Calculations on MgN4Th2Zn [Pmm2] with RS-DDH yield a theoretical energy band gap of 1.53 eV.
With r2SCAN meta-GGA, we obtain for V3IrPt2 [C2/m] a V/N of 13.9 Å3/atom.
Calculations on Cu2CdGeTe4 [I-42m] (on the lattice of Cu2ZnGeTe4) with PET-OMat-S+D3(BJ) (machine-learned potential) yield a lowest optical phonon frequency at Γ (imaginary shown as negative) of 17.77 cm⁻¹.
Calculations on MoNTi [Imma] with SevenNet-l3i5 (machine-learned potential) (remark: doubtful: it relaxed to a cell whose proportions differ from the given one's by over 8%) yield a V/N of 12.1 Å3/atom.
With HSE06+D3(BJ), we obtain for TlGaSSe [P63mc] (+1.2% biaxial strain in the (0001) plane) a theoretical energy band gap of 0.77 eV.
With PBEsol+DMFT, we obtain for Co5Ge [Amm2] a largest long-lived d-shell local moment in the paramagnetic state of 0.672 μB, an instantaneous d-shell moment (maximum over sites) of 1.567 μB and a ratio of the quasiparticle effective mass to the band mass of 2.102.
With HSE06 hybrid DFT, we obtain for ScGe2 [Cmcm] (+2% biaxial strain in the (001) plane) a theoretical energy band gap of 0.00 eV. When unstrained ScGe2 (Cmcm) is measured, the band gap is 0 eV (a metal, no gap).
With r2SCAN meta-GGA, we obtain for LaCuZnAl2 [I-4m2] (on the lattice of LaAuZnAl2) an average distance from each atom to its closest neighbor of 2.726 Å and an average of the 4 shortest interatomic distances from the Cu site of 2.559 Å.
Calculations on CsGaSe2 [C2/c] with PET-OMAD-S (machine-learned potential) yield a lowest optical phonon frequency at Γ (imaginary shown as negative) of 31.33 cm⁻¹.
With LAK, we obtain for Al3CuLa3Si2 [P-62m] a mean density of states in a window of roughly ±0.2 eV centred on E_F of 0.485 states/eV per atom.
Calculations on rock-salt KCl [Fm-3m] (on the lattice of TlCl) with GW (G0W0@PBE) yield a theoretical energy band gap of 8.11 eV. Experimentally, unstrained KCl (rocksalt, Fm-3m) has a band gap of 8.4 eV.
With GGA-PBEsol, we obtain for magnesium germanium nitride [P3m1] (remark: doubtful: the gap is so narrow that the bands may be inverted) a directional harmonic mean hole mass ⟨1/m_h*⟩⁻¹ of 0.370 m0.
With GGA-PBEsol, we obtain for AsPRh2Zr2 [P-4m2] (remark: doubtful) an electron effective mass m* of 0.38 m0.
With HSE06 hybrid DFT, we obtain for CaGa2Pt2Sc [P-3m1] (lattice parameters set to SrScPt2Ga2 values) a theoretical energy band gap of 0.00 eV.
With GGA-PBEsol, we obtain for Ca4InZn [P4/mmm] a mean density of states in a window of roughly ±0.2 eV centred on E_F of 0.749 states/eV per atom, a polycrystalline shear modulus in the Voigt-Reuss-Hill approximation of 17.45 GPa, a Hill Young's modulus E_H of 43.06 GPa, a C11 of 51.58 GPa, a C12 of 10.90 GPa and a C13 of 21.22 GPa.
With HSE06 hybrid DFT, we obtain for CaCd2PdPt [Cmcm] a V/N of 21.8 Å3/atom.